Computed values

Ga2AlB2As5 (#160) by r2SCAN → energy of formation -0.15 eV per atom
AgScTe2 (#122) by PBEsol → volume 32.7 Å³ per atom
CdZnTe2 (#38) by r2SCAN → calculated band gap 0.00 eV
Zr4AsSe5 (C2/m) by PBEsol → bulk modulus 66 GPa
C17H15NO4 (#1), at 3 GPa by BEEF-vdW (remark: doubtful: the cell isn't fully relaxed) → volume 8.8 Å³ per atom [expt.: C17H15NO4 (P1) at ambient pressure: volume 10.02 Å³/atom (293 K, diffraction)]
MoMn3Pd12 (P4/mmm) by SevenNet-0 (machine-learned potential) → volume 15.3 Å³ per atom
MnFe4Pt3 (#25) by MACE-MPA-0 (machine-learned potential) (remark: not the ground state) → energy of formation -0.13 eV per atom
Pt4PdFe7 (#2) by EAM (force field) → lowest optical phonon at the zone centre (negative if imaginary) 68.13 cm⁻¹
MgCrFe2B4 (#47) by LDA → net moment 0.24 μB per atom
ScNbMnFe (#215) by PBEsol → density 7.263 g/cm³, mean distance to the nearest neighbour 2.591 Å, lattice constant a 6.104 Å
Ba2TaTiO6 (#123) by PBEsol → lowest optical phonon at the zone centre (negative if imaginary) 98.58 cm⁻¹
Mg2Zn5O7 (#44), Imm2 configuration, 43% heteroatomic pairs by r2SCAN → volume 11.8 Å³ per atom